At the LDA level, B2 PdAl [Pm-3m, cubic] shows a density of states within about 0.2 eV of the Fermi level of 0.311 states/eV per atom and a mean Fermi velocity of 10.54 10⁵ m/s.
According to PBEsol, Pb2Cd6Se4Te3S [Fmm2] has a formation energy of -0.40 eV per atom.
According to rVV10, orthorhombic CO2 (carbon dioxide) [Pnma, orthorhombic] has an electron effective mass of 0.76 electron masses.
According to OFR2, trigonal PdAuAgSn2 [P3m1, trigonal] has a volume of 20.2 Å³ per atom.
At the r2SCAN level, tetragonal FeCo2Sn [P4/mmm, tetragonal] shows a volume of 13.4 Å³ per atom.
At the PET-OMat-S (machine-learned potential) level, rhombohedral YNiAl4Ga2 [R-3m, rhombohedral] shows a lowest optical phonon at the zone centre (negative if imaginary) of 75.02 cm⁻¹.
At the r2SCAN level, BaCa2CdSi2O8 [P-3m1] shows a density of 4.481 g/cm³, a mean distance to the nearest neighbour of 1.829 Å, a lattice constant a of 5.650 Å, a lattice constant c of 6.891 Å and a mean distance from the Cd site to its 6 nearest neighbours of 2.217 Å.
According to HSE06, triclinic CaTi2O5 [P-1, triclinic] has a calculated smallest direct gap of 4.568 eV and a median energy of the optical transitions of 8.332 eV.
According to vdW-DF3-opt2, monoclinic C6F4I2 [P2_1/c, monoclinic] ((001)-plane biaxial strain: +2%, cell clamped out of plane) has a calculated smallest direct gap of 2.725 eV.
At the PET-OMat-S (machine-learned potential) level, cubic YAgCuIn [F-43m, cubic] shows a longitudinal speed of sound in a polycrystal of 3.797 km/s, a transverse speed of sound in a polycrystal of 1.852 km/s and an elastic Debye temperature of 228.6 K.
According to HSE06, tetragonal AuAlGeSe4 [I-4, tetragonal] (at the lattice parameters of AuAlSiSe4) has a calculated band gap of 1.93 eV.
At the SevenNet-0 (machine-learned potential) level, Hf4Si2CO [P-3m1] (remark: doubtful: it relaxed to a cell whose proportions differ from the given one's by over 8%) shows a lowest optical phonon at the zone centre (negative if imaginary) of 61.04 cm⁻¹.
According to PBEsol, VPtGa [Cmcm] (-3% uniaxial strain along [010]) has a density of states within about 0.4 eV of the Fermi level of 0.898 states/eV per atom, a largest spin moment on one atom of 1.219 μB and a uniaxial stress, positive in tension of -7.212 GPa.
According to PBEsol, tetragonal RuPtAg2Al4 [P4mm, tetragonal] has a formation energy of -0.48 eV per atom.
At the SOGGA level, Ti3ZrC3 [Cmcm] shows a calculated band gap of 0.00 eV.
According to r2SCAN, tetragonal Ta2NbGa2 [P4/mbm, tetragonal] has an elastic constant C33 of 290.0 GPa, an elastic constant C44 of 144.2 GPa, a Poisson's ratio (Hill average) of 0.253, a longitudinal speed of sound in a polycrystal of 5.373 km/s, a transverse speed of sound in a polycrystal of 3.090 km/s and an elastic Debye temperature of 401.0 K.
According to r2SCAN, monoclinic Mg2Cd2HgTe5 [Cm, monoclinic] ((001) plane strained biaxially by -2%) has a calculated band gap of 1.38 eV.
According to HSE06, Ga5Al3P8 [Amm2] (-2% uniaxial strain along [001]) has a calculated smallest direct gap of 2.088 eV, an energy relative to the unstrained cell of 2.566 meV/atom and a uniaxial stress, positive in tension of -1.955 GPa.
According to mBEEF, rhombohedral CuInSe2 (copper indium diselenide) [R-3m, rhombohedral] has a volume of 20.3 Å³ per atom. Experimentally, CuInSe2 (I-42d) has a volume of 24.29 Å³/atom (diffraction).
According to HSE06, orthorhombic Mg8SeTe7 [Fmm2, orthorhombic] ((100) plane strained biaxially by -0.75%) has a calculated band gap of 3.17 eV.
At the PBEsol level, cubic Mg3Pd3P4 [P-43m, cubic] shows a volume of 18.6 Å³ per atom.
At the r2SCAN level, monoclinic In3GaTe3Se [Cm, monoclinic] (+0.75% strain applied along the [010] axis) shows a longest distance from Se to its first shell of neighbours of 3.007 Å and a mean transverse strain of -0.247 %.
At the r2SCAN level, orthorhombic NbV2P [Cmcm, orthorhombic] ((001) plane strained biaxially by -3%) shows a longest distance from V to its first shell of neighbours of 3.016 Å and a strain normal to the (001) plane of 2.546 %.
At the PET-OMat-S (machine-learned potential) level, trigonal CdCu7O8 [P3m1, trigonal] ((0001)-plane biaxial strain: -1.5%, cell clamped out of plane) shows an energy relative to the unstrained cell of 4.472 meV/atom and a mean in-plane stress, positive in tension of -4.056 GPa.